{"formula": "Al2 As1 Ga2 P3", "sg": "Pm", "xc": "PBE+D3", "computed band gap [eV]": 1.31}
{"formula": "Mn2 O1 S1", "sg": "P-6m2", "case": "at p = 10 GPa", "xc": "WC", "computed band gap [eV]": 0.00}
{"formula": "Mg2MnFeO6", "sg": "P4/mmm", "xc": "PBEsol", "energy of formation [eV per atom]": -1.65}
{"formula": "In3GaP3As", "sg": "Pmm2", "case": "+2.4% biaxial strain in the (001) plane", "xc": "HSE06@PBE", "computed smallest direct gap [eV]": 1.029}
{"formula": "Mo1 Nb2 S10 W2", "case": "2D form", "xc": "r2SCAN", "work function [eV]": 5.99}
{"formula": "Al1 Ga1 N2", "sg": "P3m1", "xc": "MACE-MPA-0+D3(BJ) (machine-learned potential)", "energy of formation [eV per atom]": -1.09}
{"formula": "Ag1 Cd1 Cu1", "sg": "Imma", "case": "under uniaxial strain of +0.75% in the [001] direction", "xc": "PBEsol", "longest distance from Ag to its first shell of neighbours [Å]": 3.083, "mean transverse strain [%]": -0.308}
{"formula": "ZnSn3O4", "sg": "P4mm", "case": "at 1 GPa", "xc": "rev-vdW-DF2", "computed band gap [eV]": 0.99}
{"formula": "SnGe", "sg": "R-3m", "xc": "r²SCAN+rVV10", "remark": "doubtful: it includes the strain energy of another functional's geometry", "energy of formation [eV per atom]": 0.14}
{"formula": "GeSnI4", "case": "sheet", "xc": "PBE+D3(BJ)", "mean electron mass [electron masses]": 0.26}
{"formula": "Ge1 Mg2 N4 Si1", "sg": "I-4", "case": "at p = 2.5 GPa", "xc": "GW (G₀W₀@PBE)", "computed band gap [eV]": 4.85}
{"formula": "W3Re", "sg": "Pm-3n", "case": "-4.5% biaxial strain in the (001) plane, other dimensions held", "xc": "EAM (force field)", "energy relative to the unstrained cell [meV/atom]": 89.97, "mean in-plane stress, positive in tension [GPa]": -25.61}
{"formula": "N3 Sc2 Y1", "sg": "Immm", "case": "under uniaxial strain of +1% in the [100] direction", "xc": "SevenNet-l3i5 (machine-learned potential)", "remark": "without LO-TO splitting", "top optical phonon [cm⁻¹]": 547}
{"formula": "Ba1 Ca1 O6 Ta2", "sg": "I-42m", "xc": "MACE-MPA-0 (machine-learned potential)", "volume [Å³ per atom]": 13.4}
{"formula": "As1 Cl1 Cu1 In1", "sg": "R3m", "xc": "PBEsol", "lattice constant a [Å]": 4.174, "lattice constant c [Å]": 19.61, "density [g/cm³]": 4.862, "mean distance to the nearest neighbour [Å]": 2.418}
{"formula": "N2 O1 Si2", "sg": "Cmc2₁", "case": "(001)-plane biaxial strain: +1%", "xc": "PBEsol", "volume [Å³ per atom]": 12.2, "experimental value": "unstrained N2 O1 Si2 (Cmc21): volume = 11.81 Å³/atom (diffraction)"}